Calculated properties

Task: estimate the GGA-PBEsol result for HfNbN₂ (P4/mmm, tetragonal).
Answer: mean atomic volume 11 Å^3/atom

Task: estimate the rev-vdW-DF2 result for NbW₂CN₂ (Cm, monoclinic) (+0.75% isotropic strain within the (001) plane).
Answer: mean atomic volume 11 Å^3/atom

Q: What does GGA-PBE give for InAlPAs (P3m1, trigonal)?
A: The mean atomic volume is 25 Å^3/atom.

Q: What does SevenNet-0 (machine-learned potential) give for hexagonal Mg₂Ni (15 GPa)?
A: The mean atomic volume is 15 Å^3/atom.
When Mg2Ni (P6222) at ambient pressure is measured, the volume is 17.17 Å³/atom (diffraction).

Task: estimate the r²SCAN result for NbZr₂O₆ (P-3m1, trigonal) (+1.2% isotropic strain within the (0001) plane).
Answer: mean atomic volume 11 Å^3/atom

Q: What does AM05 give for CoPt (Pm-3m, cubic)?
A: The mean atomic volume is 13 Å^3/atom.
As measured, CoPt (P4/mmm) has a volume of 13.34 Å³/atom (diffraction).

Q: What does MACE-MPA-0+D3(BJ) (machine-learned potential) give for In3GaSe2S2 (P3m1) (+3% biaxial strain in the (0001) plane)?
A: The mean atomic volume is 28 Å^3/atom.

Q: What does GGA-PBEsol give for HfTiO4 (C2/m)?
A: The mean atomic volume is 13 Å^3/atom.

Task: estimate the PW91 result for ordered CrSe₀.₅Te₀.₅ (P-3m1, trigonal).
Answer: mean atomic volume 22 Å^3/atom

Task: estimate the GGA-PBEsol result for MnFe2Si (Fm-3m) (-1% uniaxial strain along [111]).
Answer: mean atomic volume 10 Å^3/atom
In the lab, unstrained MnFe2Si (Fm-3m) shows a volume of 10.92 Å³/atom (diffraction).

Q: What does MACE-MPA-0 (machine-learned potential) give for Li₂AgAl₃O₆ (C2/m, monoclinic) (-2.4% isotropic strain within the (001) plane)?
A: The mean atomic volume is 9 Å^3/atom.

Q: What does GGA-PBE give for BaCu (P6₃/mmc, hexagonal)?
A: The mean atomic volume is 36 Å^3/atom.

Q: What does GFN1-xTB (tight binding) give for PbSi3C2Ge2 (Cmm2) (-2% uniaxial strain along [001])?
A: The mean atomic volume is 17 Å^3/atom.

Q: What does GGA-PBEsol give for HfCoNiSi₂ (I-4m2, tetragonal) (-1.5% isotropic strain within the (100) plane)?
A: The mean atomic volume is 13 Å^3/atom.

Task: estimate the rev-vdW-DF2 result for ordered Ga₀.₇₅Al₀.₂₅As (P3m1, trigonal) (+3.6% uniaxial deformation along [0001]).
Answer: mean atomic volume 24 Å^3/atom

Q: What does WC give for MnTaN₂ (P-6m2, hexagonal) (remark: not the ground state)?
A: The mean atomic volume is 10 Å^3/atom.